Computed values

## HgZrAs2O8 (I-4), temperature: 300
Boltzmann equation in PET-OMat (on a structure that the potential relaxed and DFT didn't) results
Λ_50 at room temperature (phonon BTE, MLIP): 8.5 nm

## SrBe₃O₄ (No. 190)
r2SCAN+rVV10 results
atomic volume: 10.1 A^3/atom
observed: volume 10.21 Å³/atom (diffraction)